Simulation summary

With MVS, we obtain for SiHBr3 (P63) a CBM effective mass of 1.04 m0.
Calculations on monoclinic cesium tetrafluoroantimonate(III) (#5) (lattice fixed to that of CsAsF4) with SCAN+rVV10 yield a CBM effective mass of 1.20 m0.
Calculations on monoclinic zirconium dioxide (#14) ([100]–[010] shear strain: +2.25%) with r2SCAN meta-GGA yield a CBM effective mass of 1.58 m0.
Calculations on triclinic C10H8ClP3 (#2) with rVV10 yield a CBM effective mass of 2.37 m0.
With rev-vdW-DF2, we obtain for SiCl3 (R-3) (-2.4% biaxial strain in the (0001) plane, other dimensions held) a CBM effective mass of 1.35 m0.
Calculations on cubic TiPdPb (#216) with HSE06 hybrid DFT yield a CBM effective mass of 0.69 m0.
With HSE06 hybrid DFT, we obtain for monoclinic InSiGe2C3N (#6) (lattice fixed to that of GaSiGe2C3N) a CBM effective mass of 0.37 m0.
Calculations on hexagonal K2PbSnO4 (#187) with DFT (PBEsol) yield a CBM effective mass of 0.62 m0.
With DFT (PBEsol), we obtain for monoclinic CaNaAuGeS4 (#5) (biaxial ε∥ = -1.5%, (010) plane) a CBM effective mass of 0.55 m0.
Calculations on KGaSnS4 (I-4) with HSE06 hybrid DFT yield a CBM effective mass of 0.47 m0.
Calculations on trigonal SnHf2S2Se4 (#156) with r²SCAN+rVV10 yield a CBM effective mass of 0.46 m0.
Calculations on rhombohedral OsTlBr6 (#166) (-0.75% strain applied along the [11-20] axis) with DFT (PBEsol) (remark: doubtful) yield a CBM effective mass of 1.03 m0.
With LAK, we obtain for rhombohedral RbK4AuAs2 (#166) a CBM effective mass of 0.24 m0.
Calculations on trigonal Cd3Mg3S2Se4 (#156) (-2% strain applied along the [11-20] axis) with HSE06 hybrid DFT yield a CBM effective mass of 0.19 m0.
With rev-vdW-DF2, we obtain for triclinic WSBr2I2 (#1) a CBM effective mass of 1.44 m0.
Calculations on trigonal MgHg2Zn3Te6 (#156) with r2SCAN meta-GGA yield a CBM effective mass of 0.07 m0.
With r²SCAN+rVV10, we obtain for BaSrZr2O6 (P4/mmm) a CBM effective mass of 0.51 m0.
Calculations on Ba2SrTi3O9 (Cm) with TPSS yield a CBM effective mass of 0.81 m0.
Calculations on monoclinic C13H10N4O5 (#5) (P = 1 GPa) with r²SCAN+D3(BJ) (remark: doubtful) yield a CBM effective mass of 3.20 m0.
Calculations on tetragonal Cs2NiBr5 (#123) with HISS (remark: doubtful) yield a CBM effective mass of 3.03 m0.
In experiments on SrTiO3 (Pm-3m), the electron mass is 1.5 mₑ (a cyclotron mass, at a low temperature, by quantum oscillations, on electron-doped single crystals). With r2SCAN meta-GGA, we obtain for cubic STO ([001]–[110] shear strain: +1.5%) a CBM effective mass of 0.60 m0.
Calculations on trigonal Na2PbMnP2O8 (#164) with HLE16 yield a CBM effective mass of 1.88 m0.
With WC, we obtain for Hg2SnSiP4 (I-4) a CBM effective mass of 0.04 m0.
With mBJ, we obtain for monoclinic TlSeO2F (#11) (remark: doubtful) a CBM effective mass of 1.09 m0.